Computed values

compound  space group  system  method  remark  result  experimental value
Ag2SnTe3  Imm2  -  DFT-r2SCAN  -  volume 34 Å³/atom  -
ScSi2  P6/mmm  on the lattice of YSi2  PBEsol+U  without LO-TO splitting  top optical phonon 411 cm-1  -
ordered Cd0.25Zn0.75Se  Pm  at the lattice parameters of MgZn3Se4  DSH  -  computed smallest direct gap 2.691 eV  Cd0.25Zn0.75Se (alloy, F-43m): band gap 2.46 eV (film, 15 K, photoluminescence)
Ag2HgGeS2Se2  Fmm2  -  DFT-PBEsol  -  shear modulus (Hill average) 15.80 GPa; Young's modulus (Hill average) 43.59 GPa; Poisson's ratio (Hill average) 0.379; longitudinal speed of sound in a polycrystal 3.637 km/s; transverse speed of sound in a polycrystal 1.606 km/s; elastic Debye temperature 186.9 K  -
Ti2NbN3  Immm  -  DFT-HSE06  without LO-TO splitting  top optical phonon 608 cm-1  -
Sr2PbO4  Cmce  -  SevenNet-0 (machine-learned potential)  -  volume 17 Å³/atom  Sr2PbO4 (Pbam): volume 15.47 Å³/atom (diffraction)
HfSnO4  I-4m2  biaxially strained by +1.6% in the (110) plane  vdW-DF3-opt2  -  volume 14 Å³/atom  -
Ba3Ti2S6  I4/mmm  biaxially strained by +0.5% in the (001) plane  rev-vdW-DF2  -  net moment 0.0 μB/atom  -
ScAgIn2  Fm-3m  -  DFT-r2SCAN  -  lowest optical phonon at the zone centre (negative if imaginary) 82.21 cm⁻¹  -
ordered Sr0.5Ca0.5O2  C2  (001)-plane biaxial strain: +3%, cell clamped out of plane  PBE0  -  computed band gap 5.7 eV  -
ordered InAs0.25P0.25Sb0.5  I-4  -  DFT-r2SCAN  -  highest zone-centre vibration of the computed cell 299.6 cm⁻¹; energy of mixing from In2AsSb and In2PSb in the I-42d structure 0.746 meV/atom  -
ZnAl4As4S  R3m  -  r2SCAN+rVV10  -  hole mass (harmonic mean over directions) 0.338 m_e  -
columbite TiO2  -  +1.2% [010] uniaxial strain  PBEsol+U  -  computed smallest direct gap 2.692 eV  unstrained TiO2 (anatase, I41/amd): smallest direct gap 3.98 eV (experiment quoted from earlier work)
SbN9  R-3  -  HSE06+D3(BJ)  without LO-TO splitting  top optical phonon 2288 cm-1  -
Sr2Au3Ge  R-3m  biaxially strained by -0.75% in the (0001) plane  DFT-HSE06  -  computed band gap 0.0 eV  -
ordered InP0.6As0.2Sb0.2  Cm  -  DFT-PBEsol  -  energy of formation -0.2 eV/atom  -